Simulation summary

Crystal	Space group	Case	Functional	Remark	Result	lab value
TiTa3Nb2C3	Cm	biaxially strained by -1% in the (001) plane	PET-OMat-S (machine-learned potential)	-	strain energy per atom 4.194 meV atom⁻¹; mean in-plane stress σ_∥ (positive = tensile) -4.890 GPa	-
Sn4Ge3Si5	Cm	-	PET-OMAD-S (machine-learned potential)	-	V/N 27 Å³/atom	-
Sn3N4	I-43d	-	PBE0@PBE	-	calculated E_g^dir 1.260 eV	Sn3N4 (Fd-3m): band gap 1.6 eV (powder, soft X-ray absorption and emission spectroscopy)
LiH2N	I-4	-	PBE+D3(BJ)	-	formation energy per atom -0.6 eV atom⁻¹	formation enthalpy -179 kJ/mol (at 298 K, from a table of selected values)
HfZrN2Br2	-	sheet, +1.5% uniaxial strain in its plane, at right angles to a shortest lattice vector	GGA-PBE	-	electron effective mass 0.60 m_0	-
BaCr2Bi2O	P4/mmm	-	GGA-PBE	-	lattice parameter along the a axis 4.146 angstrom; cell parameter along the c axis 8.329 angstrom; ρ 7.831 g cm⁻³; nearest-neighbor distance averaged over all atoms 2.606 angstrom	-
NbWO5	I4mm	1.5 GPa	GGA-PBEsol	-	density of electronic states g(E) within roughly 0.2 eV on either side of the Fermi level 0.268 states/eV per atom	-
ordered Sn3Sb0.5As1.5	R-3m	-	GGA-PBEsol	-	formation energy per atom 0.2 eV atom⁻¹	-
Sr2ZrSnO6	P4/mmm	-	HSE06@PBE	-	calculated bandgap energy 4.4 eV	-
TiCo6Ge6	P6/mmm	-1% biaxial strain in the (11-20) plane	GGA-PBE	-	V/N 13 Å³/atom	-
AgIn3	P-6m2	-	GGA-PBE	-	formation energy per atom 0.0 eV atom⁻¹	-
TiTaWN3	Pm	4.5 GPa	GGA-PBEsol	-	V/N 10 Å³/atom	-
Fe5B2P	I4/mcm	biaxially strained by +4.5% in the (001) plane	GGA-PBEsol	doubtful	strain energy per atom 32.26 meV atom⁻¹	-
MoS2	-	nanosheet, uniaxial ε = +1.5% along the shortest lattice translation	GGA-PBEsol	-	EA 4.2 eV	-
ordered Sn0.2Si0.3Ge0.5	C2	ε_[100] = -1%, uniaxial	PET-OMat-S (machine-learned potential)	-	strain energy per atom 0.739 meV atom⁻¹; tension-positive uniaxial stress -0.933 GPa	-
naquite (FeSi)	-	-	CHGNet 0.3.0 (machine-learned potential)	-	V/N 11 Å³/atom	-
HfSi2O6	C222	-	r2SCAN+SOC	-	V/N 17 Å³/atom	-
Be2RuPt	P4/mmm	6 GPa	GGA-PBEsol	-	lowest Γ-point phonon frequency excluding acoustic modes (imaginary reported as negative) 121.7 1/cm	-
KCl	F-43m	-	PET-OMAD-S (machine-learned potential)	-	V/N 42 Å³/atom	KCl (Fm-3m): volume 31.15 Å³/atom (diffraction)
ordered Si2.5Ge0.5N4	Cc	-	GGA-PBEsol	-	lattice parameter along the a axis 7.846 angstrom; cell length b 13.64 angstrom; cell parameter along the c axis 5.707 angstrom; ρ 3.535 g cm⁻³; nearest-neighbor distance averaged over all atoms 1.745 angstrom; conventional-cell β 90.63 °	-
TaNbMo	P3m1	-	r2SCAN+rVV10	-	density of electronic states g(E) within roughly 0.2 eV on either side of the Fermi level 0.902 states/eV per atom; Fermi-surface average of v_F 5.134 10⁵ m/s	-
LaPb2TaO6	Pmm2	-	GGA-PBE	doubtful	hole eff. mass (directional harmonic avg.) 1.017 m_0	-
SiO2	I41/amd	biaxially strained by +1.5% in the (100) plane	GGA-PBEsol	-	strain energy per atom 5.458 meV atom⁻¹; mean in-plane stress σ_∥ (positive = tensile) 6.992 GPa	-
Ge2BiSb3Te8	C222	-	PET-MAD-S 1.6 (machine-learned potential)	-	formation energy per atom 0.0 eV atom⁻¹	-